Simulation summary

With LDA (VWN), we obtain for HZO (space group P-4m2) a calculated direct band gap of 4.269 eV.

Calculations on MoSi8Ta2W (space group Cmm2) with LDA (remark: doubtful: it includes the strain energy of another functional's geometry) yield an E_form of -0.49 eV per atom.

With PW91, we obtain for B2 FeTi (at 8 GPa) a cell volume per atom of 12.4 A^3/atom. Measurements on FeTi (Pm-3m) at ambient pressure find a volume of 13.18 Å³/atom (diffraction).

Calculations on CoNiPtRu (space group Pmmm) (on the lattice of FeCoPtNi) with PBEsol yield a magnetic moment of 0.53 μB/atom.

With r2SCAN+D3(BJ), we obtain for HgPbS2 (space group R3m) (at 3 GPa) a unit-cell edge length a of 3.902 angstrom, a unit cell dimension c of 20.44 angstrom, a D_calc of 8.723 g/cc, an average nearest-neighbour interatomic distance of 2.772 angstrom, a minimum first-shell distance around S of 2.710 angstrom and a longest S bond length in the first coordination shell of 2.930 angstrom.

With PBE, we obtain for M'-YTaO4 (space group P2/c) a cell volume per atom of 12.6 A^3/atom. Measurements on YTaO4 (P2/c) find a volume of 12.21 Å³/atom (diffraction).

Calculations on O6Pb2SnTi (space group Pmm2) with PBE yield a directionally averaged hole effective mass (harmonic mean) of 0.573 m_0.

With optB88-vdW, we obtain for Se4TaW (space group C2/m) a cell volume per atom of 22.1 A^3/atom.

With r2SCAN+D3(BJ)-ATM, we obtain for In4SbN3 (space group P-43m) a Poisson's ratio (Voigt–Reuss–Hill average) of 0.369, a Vickers hardness (empirical model) of 4.283 GPa, a polycrystalline longitudinal sound velocity of 4.532 km/s, a polycrystalline shear wave velocity of 2.064 km/s and a Debye temperature (elastic) of 257.7 K.

Calculations on dititanium carbide (space group R-3m) with PET-OMat-S (machine-learned potential) yield a cell volume per atom of 13.3 A^3/atom.

With PBEsol, we obtain for AlC2Ta (space group P3m1) (on the lattice of AlVC2) a near-Fermi-level density of states (DOS, window half-width ≈ 0.2 eV) of 0.128 states/eV per atom.

With PBE, we obtain for Ho6Ni6P17 (space group I-43m) a unit-cell edge length a of 9.906 angstrom.

Calculations on K2MnS2 (space group Ibam) (on the lattice of Rb2MnS2) with PBEsol yield a magnetic moment of 1.00 μB/atom.

Calculations on Hg2Mg2SeTe3 (space group Pm) with LDA yield an E_form of -0.49 eV per atom.

With MACE-MPA-0 (machine-learned potential), we obtain for La3GdO6 (space group P3m1) an E_form of -3.59 eV per atom.

With PET-OMAD-S (machine-learned potential), we obtain for ferroelectric LiTaO3 (space group R3c) (-2.4% biaxial strain in the (11-20) plane) a cell volume per atom of 10.1 A^3/atom. As measured, unstrained LiTaO3 (R3c) has a volume of 10.57 Å³/atom (293 K, diffraction).

With optB88-vdW, we obtain for orthorhombic palladium disulfide a cell volume per atom of 19.7 A^3/atom. Experiment gives PdS2 (Pbca) a volume of 18.99 Å³/atom (diffraction).

With PBEsol, we obtain for YZnPO (space group R-3m) (-1.6% biaxial strain in the (10-10) plane) a relative change in the (10-10) interplanar spacing of 1.112 %.

Calculations on GaAlO3 (space group R-3) (-0.8% biaxial strain in the (0001) plane) with PET-MAD-S 1.6+D3(BJ) (machine-learned potential) yield a cell volume per atom of 8.9 A^3/atom.

Calculations on tantalum phosphide (space group P63mc) with r²SCAN yield a cell volume per atom of 19.6 A^3/atom.

Calculations on Co6NbTa (space group P4/mmm) (+3% uniaxial strain along [001]) with PBEsol yield a near-Fermi-level density of states (DOS, window half-width ≈ 0.2 eV) of 1.054 states/eV per atom, an E_strain of 9.060 meV atom⁻¹ and a tension-positive uniaxial stress of 8.335 GPa.

With r2SCAN+D4, we obtain for copper gallium oxide (space group P3m1) a near-Fermi-level density of states (DOS, window half-width ≈ 0.2 eV) of 0.372 states/eV per atom and a mean magnitude of the group velocity on the Fermi surface of 1.138 10⁵ m/s.

Calculations on AgCr2Te4 (space group Fd-3m) with revTPSS yield a near-Fermi-level density of states (DOS, window half-width ≈ 0.4 eV) of 0.304 states/eV per atom, a spin polarization near the Fermi level of 30.87 % and a largest local spin magnetic moment μ_spin of 2.998 μB.

With MS2, we obtain for a sheet of MnI2 (+2% uniaxial strain along a shortest lattice vector) a magnetic moment of 0.00 μB/atom.

Calculations on Hf3InN4 (space group Pm-3m) with PBE (remark: without LO-TO splitting) yield an ω_max(Γ) of 458 cm⁻¹.

With LAK, we obtain for rock-salt indium nitride an energy difference ΔE with respect to the wurtzite phase of 236.0 meV atom⁻¹.

Calculations on MnPtS2 (space group C2/m) with LDA yield a magnetic moment of 0.00 μB/atom.

With PET-MAD-S 1.6 (machine-learned potential), we obtain for calcite-type gallium borate a cell volume per atom of 8.6 A^3/atom. Experiment gives it a volume of 8.53 Å³/atom (100 K, diffraction).

With LDA, we obtain for AsIn2Sb (space group P3m1) (remark: without LO-TO splitting) an ω_max(Γ) of 211 cm⁻¹.

With PBE, we obtain for In4GaSb5 (space group I-4m2) an elastic stiffness c44 of 26.24 GPa, a Poisson's ratio (Voigt–Reuss–Hill average) of 0.272, a Vickers hardness (empirical model) of 3.083 GPa, a polycrystalline longitudinal sound velocity of 3.482 km/s, a polycrystalline shear wave velocity of 1.950 km/s and a Debye temperature (elastic) of 197.2 K.

Calculations on HfO6SnSr2 (space group P4/mmm) with PBE yield a cell volume per atom of 14.0 A^3/atom.

Calculations on Co2FePd (space group P4/mmm) with PBEsol yield a cell volume per atom of 11.8 A^3/atom.